Compound	Symmetry	System	Theory	Volume [Å³/atom]	measured
SnHf2S2Se4	C2	-	HSE06+D3(BJ)	24	-
MgHg2SSe2	Cmc21	-	DFT (PBEsol)	27	-
SnPb2SSe2	P-3m1	-	LAK	30	-
InGaAlP3	Cm	-	hybrid DFT (HSE06)	22	-
Ba2BeN2	I4/mmm	+1.5% uniaxial strain along [100]	DFT (r2SCAN)	21	-
AgInSe2	R-3m	-1.5% uniaxial strain along [1-100]	hybrid DFT (HSE06)	23	unstrained AgInSe2 (I-42d): volume 27.00 Å³/atom (diffraction)
Cu5Sn	P2/m	-	BEEF-vdW	14	-
LiCd2InSe4	I-42m	-	DFT (PBEsol)	27	-
Hg4Zn4Se7S	P1	-	DFT (r2SCAN)	25	-
LiAgB2Se4	I-4	-	optB86b-vdW	19	-
Na2ZrBr6	Fm-3m	-	rev-vdW-DF2	31	-
CsRb3S2	P-4m2	-	r2SCAN+D3(BJ)	40	-
YAl3N4	I-42m	-	DFT (LDA)	12	-
MoGeSi	F222	-	DFT (PBEsol)	14	-
RbAgC2	P4/mmm	-	vdW-DF2	28	-
Fe2CoIr6	P-31m	-	PET-OMat-S (machine-learned potential)	14	-